First-principles data

ZnAl2O4 spinel (space group Fd-3m), Pt substituting for Zn, 1 in 4 by r2SCAN+rVV10 => total spin magnetic moment of the cell 2 Bohr magnetons, largest local spin magnetic moment μ_spin 1.149 Bohr magnetons
TlHgInBrCl5 (space group No. 1) by DFT-r2SCAN => mean bond length at the Br site for 2-fold coordination 2.711 Å
stannite Cu2HgSnTe4, Co_Hg, 1 out of 4 by DFT-PBEsol (remark: doubtful) => ΔE_sub 0.90 eV
Ba2CuO3 (space group No. 71), N_O (next to 2 Cu), N doping level: 6.67% by DFT-r2SCAN => density of states within about 0.4 eV of the Fermi energy 0.171 states/eV per atom
SrPb2Te3 (space group No. 71) by mTASK (remark: doubtful) => electron effective mass 0.17 m₀
IrCoGe2 (space group No. 123) by PET-OMat-S (machine-learned potential) => volume 13.8 A^3/atom
Hf2PtSe4Te2 (space group Cm), sheet, 1 layer by TASK (remark: doubtful) => EA 4.36 eV
Zr3Ge2SiN8 (space group Imm2), In substituting for Zr (6-fold site), 1 in 6 by SevenNet-l3i5 (machine-learned potential) => ΔE_sub 4.63 eV
Re2SeTe3 (space group P-1) by r2SCAN+D3(BJ) => formation enthalpy -0.21 eV per atom
Ba6NiCu (space group No. 163), Zn_Ni, 1 out of 4 by r2SCAN+rVV10 => density of states within about 0.4 eV of the Fermi energy 1.020 states/eV per atom
ZrCuSn (space group No. 187), As_Sn, 1 out of 12 by DFT-HSE06 => density of states within about 0.4 eV of the Fermi energy 0.324 states/eV per atom
YAuBi2 (space group No. 123), neutral Y_Bi, 32 atoms per supercell by r2SCAN+SOC => density of states within about 0.4 eV of the Fermi energy 0.422 states/eV per atom
α-dimagnesium tricarbide(001) surface, t_film = 3.7 Å by AM05 => EA 1.81 eV
CsRbNa2SeS (space group No. 44) by DFT-HSE06 => mixing energy relative to CsRbNa2S2 and CsRbNa2Se2 in the P4mm structure 3.677 meV/atom
Nb5Si3 (pentaniobium trisilicide) (space group No. 69), Sb_Si (site 3 of 3), 1 out of 12 by r2SCAN+SOC => density of states within about 0.4 eV of the Fermi energy 0.434 states/eV per atom
GeS2 (space group Fdd2) by DFT-HSE06 => calculated band-gap energy 3.54 eV [expt.: GeS2 (amorphous): optical gap = 3.07 eV]
Ca2Fe2Ge2N (space group C2/m), (010) surface, 5.9 Å film by WC => density of states within about 0.2 eV of the Fermi energy 0.751 states/eV per atom, spin polarization around the Fermi energy -21.80 %, largest local spin magnetic moment μ_spin 1.976 Bohr magnetons
CaNi4AsP2 (space group No. 123), neutral P_As, relative to the pure elements, supercell of 32 atoms by DFT-HSE06 (remark: doubtful: it includes the strain energy of another functional's geometry) => energy of formation -0.55 eV
Li2NbO3 (space group C2/m), (010) surface, 8.8 Å film by DFT-HSE06 => average nearest-neighbor distance ⟨d_NN⟩ 1.934 Å, film thickness (nucleus to nucleus) 7.529 Å, minimum atomic pair distance r_min 1.871 Å
Ga4Al3N5P2 (space group No. 8), neutral V_Al (site 1 of 3), 28 atoms per supercell by r2SCAN+D4 (remark: doubtful) => total spin magnetic moment of the cell 0.500 Bohr magnetons, largest local spin magnetic moment μ_spin 0.175 Bohr magnetons
Ba6MgPbO2 (space group No. 225) by mBEEF => volume 34.3 A^3/atom
MgYPt4Al2(11-20) surface (space group No. 166), t_film = 6.4 Å by DFT-HSE06 (remark: doubtful: it includes the strain energy of another functional's geometry) => γ_surf 1.44 J/m2
InSbSe (space group No. 6) by rVV10 (remark: without LO-TO splitting) => highest optical phonon frequency at Γ 197 cm⁻¹
SrCuAsF (space group No. 129) by DFT-r2SCAN => volume 18.2 A^3/atom
V3As2 (space group P4/m) by DFT-r2SCAN (remark: doubtful) => a-axis lattice constant 9.533 Å, length of lattice vector c 3.317 Å [expt.: a = 9.413, c = 3.336 Å (diffraction)]
Ti3Nb2Al2C3 (space group No. 166), neutral Ti_Al, relative to the pure elements, supercell of 40 atoms by DFT-HSE06 (remark: doubtful: it includes the strain energy of another functional's geometry) => energy of formation 1.27 eV
CaLa3Te4 (space group No. 194), Se_Te (next to 3 Ca and 3 La), Se doping level: 3.12% by SOGGA => density of states within about 0.4 eV of the Fermi energy 0.604 states/eV per atom
orthorhombic yttrium orthochromite(001) surface, t_film = 10.4 Å by DFT-PBEsol (remark: not the ground state) => ionization energy 3.85 eV
cubic potassium metatantalate by r2SCAN50 => calculated band-gap energy 6.80 eV [expt.: band gap = 3.5 eV (perovskite)]
W3MoS6Se2 (space group No. 187), neutral Se_S (site 3 of 3), 36 atoms per supercell by DFT-r2SCAN => calculated largest E_g near the Fermi energy 0.333 eV, calculated electronic gap between occupied and empty levels 0.333 eV
ZrTa2NbN4 (space group No. 99) by DFT-PBEsol => formation enthalpy -1.30 eV per atom
3C-aluminium nitride, Mo_Al, 1 out of 16 by MS-B86bl => ΔE_sub 5.61 eV